Calculated properties

crystal  space group  case  method  remark  result  measured
Ba5SSe4  Immm, No. 71  [010] axis strained uniaxially by +0.8%  DD-RSH-CAM  -  theoretical Eg 3.46 eV  -
ilmenite-type ZnGeO3  R-3  -  DSH  -  theoretical Eg 5.74 eV  -
Al4InN5  R-3m, No. 166  +1.6% equibiaxial strain in (0001)  HSE06  -  theoretical Eg 4.01 eV  Al0.8In0.2N (alloy, P63mc): band gap 4.44 eV (film, in the basal plane, 300 K, spectroscopic ellipsometry)
YScN2  Cmmm  -  r2SCAN  -  E_f -2.01 eV atom⁻¹  -
BaCuSn3  I4mm  -  PET-MAD-S 1.6 (machine-learned potential)  -  volume per atom 26.8 Å³ per atom  -
Bi2SrBaS5  Cm, No. 8  -  r2SCAN  -  volume per atom 29.5 Å³ per atom  -
Ba2CN2BrCl  Cm, No. 8  -  HSE06  -  volume per atom 26.1 Å³ per atom  -
CaCu2SiTe4  I-42m  -  PBEsol+U+D4  without LO-TO splitting  highest-frequency Γ mode without LO–TO splitting 368 cm^-1  -
Cu4BaAs2  Cmmm, No. 65  at 20 gigapascals  PBEsol  -  softest optical mode frequency at q = 0 (negative if unstable) 51.55 cm^-1  -
Ba2NF  R-3m, No. 166  +0.8% equibiaxial strain in (0001)  r2SCAN  -  softest optical mode frequency at q = 0 (negative if unstable) 49.41 cm^-1  -
BeCdGe2P4  I-4  -  GW (G₀W₀@PBE)  -  theoretical Eg 1.69 eV  -
YMgNS  R-3m  -  r2SCAN  doubtful: it includes the strain energy of another functional's geometry  E_f -1.38 eV atom⁻¹  -